First-principles data

When Fe (Im-3m) is measured, the longitudinal speed of sound is 5960 m/s, or 5.96 km/s, the transverse speed of sound is 3.2 km/s (isotropic average) and the Debye temperature is 453 K (calorimetric, heat capacity Debye fit). With r2SCAN+D4, we obtain for bcc iron a speed of sound for longitudinal waves of 5.84 km s⁻¹, a shear wave velocity of 2.92 km s⁻¹ and a θ_Debye of 424 K.
In the lab, ZnSb (Pbca) shows a Debye temperature of 225 K (orthorhombic, 80 K). With B3LYP, we obtain for CdSb-type zinc monoantimonide a θ_Debye of 248 K.
Experimentally, LaIr2 (Fd-3m) has a = 7.694 Å (single crystal, single-crystal X-ray diffraction). Calculations on LaIr2 [Fd-3m] with revPBE yield a lattice parameter a of 7.771 Å.
With hybrid DFT (HSE06), we obtain for cubic double perovskite strontium aluminum niobate (remark: of the electrons alone, at long wavelengths) a refractive index of 2.01 and an optical anisotropy Δn of 0.000.
Measurements on ZrAl3 (I4/mmm) find a = 3.999, c = 17.283 Å. With DFT-PBEsol, we obtain for tetragonal zirconium trialuminide a lattice parameter a of 3.987 Å and a cell length c of 17.178 Å.
Experimentally, RbTi2(PO4)3 (R-3c) has a bulk modulus of 104 GPa (R-3c, single crystal, high-pressure single-crystal XRD). With optB86b-vdW, Reuss's bound, as under hydrostatic pressure, we obtain for RbTi2(PO4)3 [R-3c] an incompressibility of 114 GPa.
When CrCl3 (C2/m) is measured, a = 5.96, b = 10.319, c = 6.116 Å (monoclinic, powder, 293 K, neutron diffraction, on the paper's own axes). Calculations on chromium trichloride (CrCl3) [C2/m, monoclinic] with rVV10 yield a lattice parameter a of 5.983 Å, a b-axis length of 10.352 Å, a cell length c of 6.066 Å and a lattice parameter β of 108.65 degrees.
With r2SCAN with independent particles and HSE06's gap, at 589 nm, we obtain for strontium copper oxychloride (Sr2CuO2Cl2) [I4/mmm, tetragonal] (structure from r2SCAN relaxation) a refractive index of 2.06 and an optical anisotropy Δn of 0.356.
Experimentally, MgMoO4 (C2/m) has a volume of 13.23 Å³/atom (293 K, diffraction). Calculations on beta-magnesium molybdate [C2/m, monoclinic] with rVV10 yield a volume of 13.7 Å^3/atom.
When EuTe (phase not stated) is measured, the zone-centre LO phonon is 145 cm⁻¹ (1.8 K, resonant Raman scattering). Calculations on rock-salt EuTe [Fm-3m] with BEEF-vdW (remark: the same as its TO mode, since it is a metal in this method) yield a Γ-point LO phonon wavenumber of 97.9 1/cm.
Experiment gives Bi2Ca (Cmcm) a volume of 30.82 Å³/atom (diffraction). With DFT (LDA), we obtain for Bi2Ca [Cmcm, orthorhombic] a volume of 28.8 Å^3/atom.
When RbBO2 (R-3c) is measured, a = 13.157, c = 7.743 Å (293 K). With DFT-PBEsol, we obtain for rubidium metaborate (RbBO2) [R-3c, rhombohedral] a lattice parameter a of 13.118 Å.
In the lab, GaAs (F-43m) shows a highest zone-centre phonon of 269.1 cm⁻¹ (polycrystal, 295 K, micro-Raman). Calculations on zincblende gallium(III) arsenide [F-43m, cubic] with vdW-DF2 (remark: without LO-TO splitting) yield a highest phonon wavenumber at q = 0 (without LO–TO splitting) of 226 1/cm.
When HgIn2Te4 (I-4) is measured, a = 6.17, c = 12.3 Å (defect chalcopyrite, 298 K). With r2SCAN+D3, we obtain for defect chalcopyrite HgIn2Te4 [I-4] a lattice parameter a of 6.294 Å and a cell length c of 12.471 Å.
Calculations on chalcopyrite zinc silicon arsenide [I-42d, tetragonal] with DFT-PBE yield a low-frequency dielectric constant of 15.0.
Measurements on LaNbO4 (C2/c) find a = 5.558, b = 11.529, c = 5.201 Å (monoclinic fergusonite, 300 K, I2/a setting, powder XRD, on the paper's own axes). With PBE+D3, we obtain for fergusonite lanthanum niobate [C2/c, monoclinic] a lattice parameter a of 7.402 Å, a b-axis length of 11.550 Å, a cell length c of 5.245 Å and a lattice parameter β of 131.71 degrees.